Simulation summary

PBE+D3 gives chalcopyrite zinc tin arsenide a volume of 25.2 Å³ per atom. Measurements on ZnSnAs2 (I-42d) find a volume of 25.04 Å³/atom (diffraction). RPBE predicts that cubic barium stannate [Pm-3m, cubic] has a volume of 15.0 Å³ per atom. Measurements on it find a volume of 13.87 Å³/atom (diffraction). DFT (r2SCAN) gives Ba₂ZrS₄ [I4/mmm, tetragonal] a volume of 28.2 Å³ per atom. MACE-MPA-0 (a learned potential that was trained on PBE), at its own relaxed structure and not DFT's predicts that NaCl-type barium oxide has a volume of 21.8 Å³ per atom. optB86b-vdW gives δ-tantalum nitride a volume of 10.6 Å³ per atom. Measurements on TaN (P6/mmm) find a volume of 11.31 Å³/atom (diffraction). optB88-vdW gives Ce3Al [P63/mmc] a volume of 25.9 Å³ per atom. In the lab, Ce3Al (P63/mmc) shows a volume of 29.27 Å³/atom (diffraction). vdW-DF-cx predicts that RbCuZrS₃ [Cmcm, orthorhombic] has a volume of 21.9 Å³ per atom. BEEF-vdW gives sodium hexafluoroaluminate [P2₁/c, monoclinic] a volume of 12.5 Å³ per atom. Experiment gives Na3AlF6 (P21/c) a volume of 11.75 Å³/atom (diffraction). r²SCANh predicts that double perovskite barium magnesium tungstate [Fm-3m, cubic] has a volume of 13.3 Å³ per atom. Measurements on Ba2MgWO6 (Fm-3m) find a volume of 13.35 Å³/atom (diffraction). DFT (r2SCAN) gives Y₅Sn₃ [P6₃/mcm, hexagonal] a volume of 28.7 Å³ per atom. In experiments on it, the volume is 28.03 Å³/atom (diffraction). SCAN gives Ag₃CuS₂ [I4₁/amd, tetragonal] a volume of 18.1 Å³ per atom. When it is measured, the volume is 18.41 Å³/atom (diffraction). DFT (PBEsol) predicts that nickel orthotellurate [R3, rhombohedral] has a volume of 10.2 Å³ per atom. As measured, it has a volume of 10.34 Å³/atom (diffraction).